Calculations on Pb$_2$ZrNbO$_6$ (#123) (initial structure: P4/mmm) with GGA-PBE yield a density of states within about 0.2 eV of the Fermi energy of 0.367 states/eV per atom. Calculations on Sn$_3$Si$_7$ (#160) with HSEsol yield a theoretical bandgap of 0.64 eV. Calculations on MgZn$_3$O$_4$ (#121) (-1.5% (001) biaxial strain) with HSE06@PBE yield a theoretical bandgap of 2.98 eV. In experiments on MgZn3O4 (alloy, P63mc), the band gap is 3.83 eV (film, optical absorption). With GFN1-xTB (tight binding), we obtain for Pb$_4$SnSe$_5$ (#139) (+2.4% (001) biaxial strain) a cell volume per atom of 26.4 Å^3/atom. With GGA-PBEsol, we obtain for Ru$_2$CuAl$_5$ (#25) an E$_{form}$ of -0.42 eV atom⁻¹. Calculations on In5P4Sb (R3m) (+2% biaxial strain in the (11-20) plane, other dimensions held) with PET-OMat-S (machine-learned potential) yield a ΔE vs. the undeformed cell of 8.474 meV/atom and a ⟨σ$_∥$⟩ (tension positive) of 2.264 GPa. With GGA-PBE, we obtain for HfTi$_3$ (#123) (strained +2.25% in shear between [110] and [001]) (remark: without LO-TO splitting) a highest optical phonon frequency at Γ of 218 cm^-1. With SevenNet-0 (machine-learned potential), we obtain for HfNb$_5$N$_6$ (#12) (+0.75% [100] uniaxial strain) a ΔE vs. the undeformed cell of 0.400 meV/atom and a uniaxial stress σ (positive in tension) of 1.524 GPa. Calculations on Ba3ZrTi2O9 (P4mm) (-1% uniaxial strain along [001]) with GGA-PBEsol yield a ΔE vs. the undeformed cell of 0.615 meV/atom. With HSE06@PBE, we obtain for defect chalcopyrite CdGa$_2$Se$_4$ (#82) (-1% (001) biaxial strain) a theoretical bandgap of 2.10 eV. Measurements on unstrained CdGa2Se4 (defect chalcopyrite, I-4) find a band gap of 2.43 eV (298 K). With r²SCAN, we obtain for Ba2LaCu3O7 (Pmmm) (-2% biaxial strain in the (001) plane) a cell volume per atom of 13.5 Å^3/atom. With MEAM (force field), we obtain for Fe$_2$Co (#69) (-0.75% (010) biaxial strain) a ΔE vs. the undeformed cell of 1.652 meV/atom and a ⟨σ$_∥$⟩ (tension positive) of -3.120 GPa. Calculations on MgLa2O4 (I4/mmm) with GGA-PBEsol yield a cell volume per atom of 13.3 Å^3/atom. With PW91, we obtain for BaSrZr$_2$O$_6$ (#38) (remark: doubtful: it includes the strain energy of another functional's geometry) an E$_{form}$ of -3.45 eV atom⁻¹. With PBE+D3(BJ), we obtain for ZnSn$_3$O$_4$ (#99) (at 3 GPa) a cell volume per atom of 15.7 Å^3/atom. With MACE-MPA-0 (machine-learned potential), we obtain for KLaHf$_2$O$_6$ (#225) a relative total energy (Amm2 phase taken as zero) of 88.40 meV/atom. Calculations on BaZnOS (#63) (+2.4% (100) biaxial strain) with GGA-PBEsol yield a theoretical bandgap of 2.29 eV. Measurements on unstrained BaZnOS (Cmcm) find a band gap of 3.9 eV (powder, diffuse reflectance). With rVV10, we obtain for TiS2 (P63/mmc) (-1.5% uniaxial strain along [0001]) an average transverse strain of 0.141 %. Calculations on Y$_2$GeSiO$_7$ (#8) with GGA-PBE yield a unit-cell edge length a of 6.985 angstrom, a b lattice parameter of 9.153 angstrom, a cell parameter along the c axis of 4.894 angstrom, a ρ$_{calc}$ of 4.242 g/cc, a ⟨d$_{NN}$⟩ of 1.795 angstrom and a lattice parameter β (conventional cell) of 102.2 °. With GGA-PBE, we obtain for rock-salt GeTe a cell volume per atom of 27.2 Å^3/atom. In experiments on it, the volume is 27.27 Å³/atom (diffraction). With rev-vdW-DF2, we obtain for α-PbO (P4/nmm) (+2.25% biaxial strain in the (001) plane) (remark: doubtful) a hole effective mass m$_h$* harmonically averaged over directions of 2.671 mₑ. With GFN1-xTB (tight binding), we obtain for wurtzite BeTe (-1.5% (0001) biaxial strain) a cell volume per atom of 20.9 Å^3/atom. Calculations on NaAuCl$_2$ (#156) with MACE-MPA-0 (machine-learned potential) yield an elastic tensor component C$_{11}$ of -1.97 GPa, an elastic tensor component C$_{12}$ of 79.15 GPa, an elastic tensor component C$_{13}$ of 17.27 GPa, an elastic tensor component C$_{33}$ of 28.24 GPa and an elastic tensor component C$_{44}$ of -1.39 GPa. With GGA-PBE, we obtain for Al$_8$Te$_3$Se$_2$S$_3$ (#99) (cell parameters taken from In$_8$Te$_3$Se$_2$S$_3$) a ⟨d$_{NN}$⟩ of 2.650 angstrom and an avg. 1NN shell distance (Al site) of 3.334 angstrom.